antiperovskite Rb<sub>3</sub>AuO in Pm-3m, cubic
functional: GGA-PBE
average volume per atom: 35.7 Å³/atom
experiment: volume 33.29 Å³/atom (diffraction)